First-principles data

| Crystal | Space group | System | measured | Functional | Remark | Ionization potential (IP) [eV] |
|---|---|---|---|---|---|---|
| PbSnSSe | R3m | (11-20) surface, 8.5 Å film | - | r2SCAN+rVV10 | - | 4.59 |
| trigonal GaAlAs2 (11-20) surface | P3m1, trigonal | 8.0 Å film | - | LDA | - | 5.46 |
| tetragonal MgPbO2 | P4mm, tetragonal | ultrathin sheet, 2 layers | - | LDA | doubtful | 4.46 |
| TiO2(B) | - | (001) face, 12.5 Å film | TiO2 (P42/mnm): ionisation energy = 7.36 eV (single crystal, (001) face, photoelectron spectroscopy) | LDA | - | 7.21 |
| Na2CuInP2 | - | (001) thin film, about 7 Å thick | - | PBE | - | 2.27 |
| wurtzite CdTe (11-20) surface | - | 13.8 Å film | CdTe (phase not stated): ionisation energy = 5.78 eV (photothreshold) | r²SCAN | - | 5.61 |
| hexagonal CdSe (10-10) surface | - | 14.9 Å film | CdSe (P63mc): ionisation energy = 6.65 eV | HSE06@PBE | - | 6.20 |
| chalcopyrite CuGaSe2 (110) surface | - | 5.9 Å film | - | LDA | - | 5.51 |
| tetragonal HfO2 (100) surface | P4_2/nmc, tetragonal | 8.9 Å film | - | HSE06@PBE | - | 6.24 |
| delta-GaSe | - | ultrathin sheet, 2 layers | GaSe (phase not stated): ionisation energy = 5.4 eV | HSE06@PBE | - | 5.85 |
| chalcopyrite ZnGeAs2 (110) surface | - | 6.1 Å film | - | optB86b-vdW | - | 5.14 |
| orthorhombic In2ClBr | Amm2, orthorhombic | ultrathin sheet, 2 layers | - | HSE06@PBE | doubtful | 4.74 |
| HgTe | F-43m | (110) surface, 7.1 Å film | HgTe (F-43m): ionisation energy = 5.5 eV (photoelectric threshold) | PBE | - | 4.97 |
| GeSe2 | I-42d | (110) surface, 8.5 Å film | - | LDA | - | 6.19 |
| monoclinic Ga4SeS3 | Cm, monoclinic | ultrathin sheet, 1 layer | - | rev-vdW-DF2 | doubtful | 6.30 |
| CdI2-type PtSe2 | - | ultrathin sheet, 1 layer | - | LDA | - | 5.89 |
| rhombohedral SnSi3 (11-20) surface | R3m, rhombohedral | 10.2 Å film, hydrogen-capped | - | rVV10 | - | 4.77 |
| monoclinic Na5Cl3I2 (100) surface | C2/m, monoclinic | 18.4 Å film | - | HSE06@PBE | - | 7.22 |
| monoclinic MgZnO2 (010) surface | C2/m, monoclinic | 4.5 Å film | - | PW91 | - | 4.05 |
| KSnAs | - | (10-10) film, about 7 Å thick, with Sb for the outermost As | - | PBEsol | - | 3.36 |
| BN | P-6m2 | sheet, 2 layers | - | rev-vdW-DF2 | doubtful | 6.04 |
| monoclinic InScAl2O6 (001) surface | P2_1/c, monoclinic | 5.1 Å film | - | r²SCAN | - | 6.59 |
| rhombohedral CdHfCl6 | R3, rhombohedral | ultrathin sheet, 1 layer | - | LDA | - | 8.13 |
| trigonal Pt4O4SeS3 | P3m1, trigonal | ultrathin sheet, 1 layer | - | HSE06@PBE | doubtful | 6.45 |